First-principles data

HfV2O6 (No. 12) was studied in HSE (remark: the magnetic order is undecided), where its highest magnetic moment on any atom equals 0.72 Bohr magnetons, its magnetization equals 0.00 T and its ferromagnetic stabilization energy relative to the lowest competing magnetic order equals -1 meV per magnetic atom.

Within r²SCAN, Mn5Co3 (P4/mmm) is found to have a highest magnetic moment on any atom of 3.39 Bohr magnetons, a magnetization of 0.49 T, an absolute value of the spin polarization at EF of 68 % and a ferromagnetic stabilization energy relative to the lowest competing magnetic order of -138 meV per magnetic atom.

Experimentally, Co20Al3B6 (Fm-3m) has an ordered moment of 0.6 μB (for Co, thermomagnetic measurement) and a saturation moment per atom of 0.462 μB (tau (Cr23C6 type), per Co atom, extrapolated to 0 K and infinite field). Within r²SCAN, τ-Co20Al3B6 is found to have a highest magnetic moment on any atom of 1.51 Bohr magnetons, a magnetization of 0.96 T, an absolute value of the spin polarization at EF of 41 % and a ferromagnetic stabilization energy relative to the lowest competing magnetic order of 56 meV per magnetic atom.

Within r²SCAN, CrGeO4 (I41md) is found to have a highest magnetic moment on any atom of 1.78 Bohr magnetons, a magnetization of 0.41 T and a ferromagnetic stabilization energy relative to the lowest competing magnetic order of 30 meV per magnetic atom.

Within r2SCAN+rVV10, EuCuGa2 (No. 63) is found to have a highest magnetic moment on any atom of 6.78 Bohr magnetons, a magnetization of 0.00 T, an absolute value of the spin polarization at EF of 0.00 % and a ferromagnetic stabilization energy relative to the lowest competing magnetic order of -5 meV per magnetic atom.

Experiment gives Fe0.625Ni0.375 (alloy) a saturation moment per atom of 1.914 μB (2 K, mean moment, mainly fcc). Fe5Ni3 (No. 65) was studied in r²SCAN, where its highest magnetic moment on any atom equals 2.95 Bohr magnetons, its magnetization equals 2.09 T and its ferromagnetic stabilization energy relative to the lowest competing magnetic order equals 92 meV per magnetic atom.

Within r²SCAN, TaCd8Zn7Si16P32 (No. 82) is found to have a highest magnetic moment on any atom of 0.96 Bohr magnetons and a magnetization of 0.03 T.

Within r²SCAN, Ir8As23Se (No. 6) is found to have a highest magnetic moment on any atom of 0.20 Bohr magnetons, a magnetization of 0.00 T and a ferromagnetic stabilization energy relative to the lowest competing magnetic order of -5 meV per magnetic atom.

In the lab, MnFeB2 (alloy, Pnma) shows a saturation moment per atom of 0.6816 μB (magnetometry). Within r²SCAN, MnFeB2 (No. 38) is found to have a highest magnetic moment on any atom of 2.47 Bohr magnetons, a magnetization of 1.55 T, an absolute value of the spin polarization at EF of 19 % and a ferromagnetic stabilization energy relative to the lowest competing magnetic order of 43 meV per magnetic atom.

Sc4Fe4Ge7 (No. 139) was studied in r²SCAN, where its highest magnetic moment on any atom equals 2.34 Bohr magnetons, its magnetization equals 0.00 T, its absolute value of the spin polarization at EF equals 0.00 % and its ferromagnetic stabilization energy relative to the lowest competing magnetic order equals -41 meV per magnetic atom.

Within r²SCAN, Ba8PtO2 (No. 12) (remark: the magnetic order is undecided) is found to have a highest magnetic moment on any atom of 0.02 Bohr magnetons, a magnetization of 0.01 T and an absolute value of the spin polarization at EF of 5 %.

Within HSE, Sr7ZnMn4Sb4O24 (No. 1) is found to have a highest magnetic moment on any atom of 3.30 Bohr magnetons, a magnetization of 0.38 T and a ferromagnetic stabilization energy relative to the lowest competing magnetic order of 1 meV per magnetic atom.

Within r2SCAN+rVV10, CuGa3(NO2)4(NO3)16 (No. 5) (remark: the magnetic order is undecided) is found to have a highest magnetic moment on any atom of 0.92 Bohr magnetons, a magnetization of 0.02 T and a ferromagnetic stabilization energy relative to the lowest competing magnetic order of 0.0 meV per magnetic atom.

Within r²SCAN, Ti2TaMo2 (No. 166) (remark: the magnetic order is undecided) is found to have a highest magnetic moment on any atom of 0.10 Bohr magnetons, a magnetization of 0.04 T, an absolute value of the spin polarization at EF of 3 % and a ferromagnetic stabilization energy relative to the lowest competing magnetic order of 0.0 meV per magnetic atom.

Li3Ni4SbO8 (P-1) was studied in r2SCAN+U, where its highest magnetic moment on any atom equals 1.66 Bohr magnetons, its magnetization equals 0.00 T and its ferromagnetic stabilization energy relative to the lowest competing magnetic order equals -49 meV per magnetic atom.

Within r²SCAN, Ti10CoSnSb4 (No. 97) is found to have a highest magnetic moment on any atom of 1.57 Bohr magnetons, a magnetization of 0.07 T, an absolute value of the spin polarization at EF of 13 % and a ferromagnetic stabilization energy relative to the lowest competing magnetic order of 8 meV per magnetic atom.

Within r2SCAN+U+rVV10, Ni4TiGeO8 (No. 216) is found to have a highest magnetic moment on any atom of 1.69 Bohr magnetons, a magnetization of 0.00 T and a ferromagnetic stabilization energy relative to the lowest competing magnetic order of -2 meV per magnetic atom.

FeGa8(BF3)(BF4)7 (No. 1) was studied in r²SCAN (remark: the magnetic order is undecided), where its highest magnetic moment on any atom equals 2.86 Bohr magnetons, its magnetization equals 0.05 T and its ferromagnetic stabilization energy relative to the lowest competing magnetic order equals 0.0 meV per magnetic atom.

In2VTe4 (No. 164) was studied in r2SCAN+rVV10 (remark: the magnetic order is undecided), where its highest magnetic moment on any atom equals 2.60 Bohr magnetons, its magnetization equals 0.00 T and its ferromagnetic stabilization energy relative to the lowest competing magnetic order equals -1 meV per magnetic atom.

Within r²SCAN, FeCo3Ge (No. 166) is found to have a highest magnetic moment on any atom of 3.06 Bohr magnetons, a magnetization of 1.49 T, an absolute value of the spin polarization at EF of 4 % and a ferromagnetic stabilization energy relative to the lowest competing magnetic order of 92 meV per magnetic atom.

Sc4Co3Ru (P4/mmm) was studied in r²SCAN, where its highest magnetic moment on any atom equals 1.26 Bohr magnetons, its magnetization equals 0.00 T and its absolute value of the spin polarization at EF equals 0.00 %.

Within r²SCAN, Bi2Ru2O7 (No. 227) (remark: the magnetic order is undecided) is found to have a highest magnetic moment on any atom of 0.97 Bohr magnetons, a magnetization of 0.00 T and an absolute value of the spin polarization at EF of 0.00 %.

Within r²SCAN, Eu3CdO (No. 221) is found to have a highest magnetic moment on any atom of 6.71 Bohr magnetons, a magnetization of 2.06 T, an absolute value of the spin polarization at EF of 55 % and a ferromagnetic stabilization energy relative to the lowest competing magnetic order of 23 meV per magnetic atom.

ZrMoO4 (No. 13) was studied in r2SCAN+U+rVV10 (remark: the magnetic order is undecided), where its highest magnetic moment on any atom equals 1.11 Bohr magnetons, its magnetization equals 0.32 T and its ferromagnetic stabilization energy relative to the lowest competing magnetic order equals 0.0 meV per magnetic atom.

Within r2SCAN+U, Rb2NaFeF6 (Fm-3m) is found to have a highest magnetic moment on any atom of 4.09 Bohr magnetons, a magnetization of 0.00 T and a ferromagnetic stabilization energy relative to the lowest competing magnetic order of -1 meV per magnetic atom.

Within r2SCAN+D4, TbB (No. 166) (remark: 4f moments left out; the magnetic order is undecided) is found to have a highest magnetic moment on any atom of 0.02 Bohr magnetons, a magnetization of 0.03 T and an absolute value of the spin polarization at EF of 4 %.

Within r2SCAN+rVV10, RuAl15Bi8As8 (C2) is found to have a highest magnetic moment on any atom of 0.57 Bohr magnetons, a magnetization of 0.00 T and a ferromagnetic stabilization energy relative to the lowest competing magnetic order of -2 meV per magnetic atom.

Within r2SCAN+U, Na2CoP2O7 (No. 113) is found to have a highest magnetic moment on any atom of 2.53 Bohr magnetons, a magnetization of 0.00 T and a ferromagnetic stabilization energy relative to the lowest competing magnetic order of -4 meV per magnetic atom.

PtVO4 (Cmmm) was studied in r²SCAN, where its highest magnetic moment on any atom equals 0.80 Bohr magnetons, its magnetization equals 0.00 T and its ferromagnetic stabilization energy relative to the lowest competing magnetic order equals -19 meV per magnetic atom.

Experimentally, CaMn2Bi2 (trigonal CaAl2Si2-type, P-3m1) has an ordered moment of 3.85 μB (for Mn, neutron diffraction). CaMn2Bi2 (P21/m) was studied in r2SCAN+rVV10, where its highest magnetic moment on any atom equals 4.34 Bohr magnetons, its magnetization equals 0.00 T and its ferromagnetic stabilization energy relative to the lowest competing magnetic order equals -121 meV per magnetic atom.

Co2GaGe (No. 225) was studied in r²SCAN, where its highest magnetic moment on any atom equals 0.83 Bohr magnetons, its magnetization equals 0.36 T, its absolute value of the spin polarization at EF equals 27 % and its ferromagnetic stabilization energy relative to the lowest competing magnetic order equals 50 meV per magnetic atom.

Fe3CoGa (Cm) was studied in r2SCAN+rVV10, where its highest magnetic moment on any atom equals 2.90 Bohr magnetons, its magnetization equals 1.87 T, its absolute value of the spin polarization at EF equals 26 % and its ferromagnetic stabilization energy relative to the lowest competing magnetic order equals 57 meV per magnetic atom.